{"formula": "δ-titanium hydride", "sg": "Fm-3m", "xc": "r²SCAN", "energy of formation [eV/atom]": -0.54, "observed": "formation enthalpy = -144.4 kJ/mol (powder, experimental value quoted from a compilation)"}
{"formula": "potassium peroxide (K2O2)", "sg": "Cmce", "xc": "r2SCAN0", "energy of formation [eV/atom]": -1.13, "observed": "formation enthalpy = -494.1 kJ/mol (298.15 K)"}